DFT results

kesterite copper zinc germanium sulfide [No. 82], biaxially strained by +2% in the (100) plane by DFT-PBEsol -> theoretical lowest direct band-gap energy E_dir 0.528 eV; vs expt.: unstrained Cu2ZnGeS4 (I-4): band gap = 2.07 eV (300 K, optical transmission)
In₄GaP₄As [No. 44] by HSE12s -> theoretical lowest direct band-gap energy E_dir 1.270 eV
AlBN₂ [No. 160], pressurized to 3 GPa by SCAN0 -> theoretical lowest direct band-gap energy E_dir 6.520 eV
GaAlAsSb [No. 156], pressurized to 4 GPa by DFT-HSE06 -> theoretical lowest direct band-gap energy E_dir 1.068 eV
CdO [I4/m], +3.6% uniaxial strain along [100], other dimensions held by DFT (LDA) -> theoretical lowest direct band-gap energy E_dir 0.160 eV; vs expt.: unstrained CdO (cubic, Fm-3m): smallest direct gap = 2.27 eV
BeO [P42/mnm] by DFT-r2SCAN -> theoretical lowest direct band-gap energy E_dir 8.078 eV; vs expt.: BeO (P63mc): band gap = 10.6 eV
Ga2Al5As5P2 [R3m] by DFT-HSE06 -> theoretical lowest direct band-gap energy E_dir 2.131 eV, hole conductivity effective mass (directional harmonic mean) 0.258 mₑ
BSi₂Sb [No. 122] by LAK -> theoretical lowest direct band-gap energy E_dir 0.222 eV
chalcopyrite copper gallium sulfide by optB88-vdW+U -> theoretical lowest direct band-gap energy E_dir 1.344 eV; vs expt.: band gap = 2.4 eV (chalcopyrite)
gallium monoxide [No. 71], pressurized to 8 GPa by GW (G0W0 from HSE06) -> theoretical lowest direct band-gap energy E_dir 4.611 eV
K₂SeI₄ [No. 139], sheared by +3.38% between the [001] and [110] axes by DD-r²SCANH -> theoretical lowest direct band-gap energy E_dir 3.218 eV
AgAlO2 [I-42d] by DFT-HSE06 -> theoretical lowest direct band-gap energy E_dir 2.646 eV
ScAlN₂ [No. 160], biaxially strained by +3% in the (0001) plane by DD-RSH-CAM -> theoretical lowest direct band-gap energy E_dir 4.681 eV
Ag2CdHfS2Te2 [Fmm2] by DFT-r2SCAN -> theoretical lowest direct band-gap energy E_dir 1.141 eV
B2PSb [R3m] by DFT-HSE06 -> theoretical lowest direct band-gap energy E_dir 2.256 eV
half-Heusler TiRhSb [F-43m] by DFT-HSE06 -> theoretical lowest direct band-gap energy E_dir 2.405 eV, hole conductivity effective mass (directional harmonic mean) 0.592 mₑ
NaAgGa2Te4 [I-4], -0.75% biaxial strain in the (001) plane by DFT-HSE06 -> theoretical lowest direct band-gap energy E_dir 1.643 eV, energy difference ΔE with respect to the unstrained lattice 0.375 meV atom⁻¹, mean in-plane stress σ∥ (positive = tensile) -0.248 GPa
GaAl₂As₃ [No. 119], with the lattice vectors of GaAl₂P₃ by DFT-PBEsol -> theoretical lowest direct band-gap energy E_dir 1.419 eV
In₂GaAlO₆ [No. 187], pressurized to 20 GPa by SCAN -> theoretical lowest direct band-gap energy E_dir 3.424 eV
Cd₈S₃SeTe₄ [No. 156] by LC-ωPBE -> theoretical lowest direct band-gap energy E_dir 5.553 eV
Rb₂TeBr₃Cl₃ [No. 8] by HSE12 -> theoretical lowest direct band-gap energy E_dir 3.535 eV
Y₂Ga₂Al₃As₇ [No. 160], with the lattice vectors of In₂Ga₂Al₃As₇ by DFT-r2SCAN -> theoretical lowest direct band-gap energy E_dir 1.360 eV
indium oxide [No. 12], -3% strain applied along the [100] axis by PBE0 -> theoretical lowest direct band-gap energy E_dir 2.966 eV, energy difference ΔE with respect to the unstrained lattice 3.300 meV atom⁻¹, uniaxial normal stress (compression negative) -2.800 GPa; vs expt.: unstrained In2O3 (cubic, Ia-3): band gap = 2.8 eV (direct)
LuMgNO [No. 123], biaxially strained by +2% in the (110) plane by r²SCAN50 -> theoretical lowest direct band-gap energy E_dir 5.040 eV